First-principles data

compound, symmetry, system, functional, remark, result, measured
InNiCu2Sn8 intermetallic, "I4/mmm, #139", -, MACE-MPA-0 (machine-learned potential), -, heat of formation 0.03 eV per atom, -
scandium orthovanadate (ScVO4), "P2/c, #13", -, GGA-PBEsol, -, heat of formation -2.91 eV per atom, -
Ga3BN2P2, "Pm, #6", -, PET-OMat-S (machine-learned potential), -, average volume per atom 13.9 Å³ per atom, -
Na3TeF, "Pm-3m, #221", "uniaxially strained by +3.6% along [111], zero transverse strain", HSE, -, theoretical band-gap energy 3.01 eV, -
CsRbCaBrI3, "Imm2, #44", -, r²SCAN, -, average volume per atom 47.1 Å³ per atom, -
lead titanium fluoride PbTiF6, "Fm-3m, #225", -, GGA-PBEsol, -, average ε∞ 2.521; orientationally averaged refractive index in the long-wavelength limit 1.588; birefringence n∥ − n⊥ relative to the optic axis 0.000, -
Sc8LiMg3 intermetallic, "Cm, #8", -, LDA, doubtful: it includes the strain energy of another functional's geometry, "E_mix (ref. Sc2Mg and Sc2Li, both Cmcm) 3.344 meV per atom", -
TiMoRu3Ir3, P4mm, -, revTPSS, -, DOS within ~0.2 eV of EF 0.804 states/eV per atom, -
vanadium niobium carbide VNbC2, "P-6m2, #187", -, MACE-MPA-0 (machine-learned potential), without LO-TO splitting, top zone-centre optical mode 565 cm-1, -
TeSe2, "C2/m, #12", "(100) in-plane biaxial strain of -4.5%, no out-of-plane cell relaxation", PBEsol+D3(BJ), -, strain energy Es 35.90 meV per atom; mean in-plane stress σ∥ (positive = tensile) -4.569 GPa, -
CuCN, R3m, -, HSE06+D3, -, crystal density 2.688 g/cc; mean distance to the closest neighbouring atom 1.384 Å; a-axis length 6.304 Å; unit-cell parameter c 4.823 Å; avg. NN distance at the Cu site (2 neighbors) 1.831 Å, "a = 5.912, c = 4.849 Å (powder, 10 K, neutron diffraction); CuCN (phase not stated): density = 2.9 g/cm³ (given as specific gravity)"
CaRu2O6, P-31m, -, r²SCAN, -, average volume per atom 12.5 Å³ per atom, -
Sr5CaAg4Hg2 intermetallic, "C2/m, #12", -, LDA, -, theoretical band-gap energy 0.00 eV, -
AgPN2, "I-42d, #122", -, r²SCAN, -, reciprocal of the direction-averaged inverse hole effective mass 1.284 m₀, -
ordered Mg0.4Cd0.6Se, "R-3m, #166", "[1-100], [11-20] shear strain component = +3.6%", DD-r2SCANH, -, theoretical band-gap energy 1.36 eV, -
Hf3Rh, Fm-3m, on the lattice of Nb3Rh, GGA-PBEsol, -, frequency of the lowest Γ-point optical mode (negative values denote imaginary frequencies) 146.8 cm-1; λ 0.742; conduction-electron mean free path at 300 K 3.246 nm, -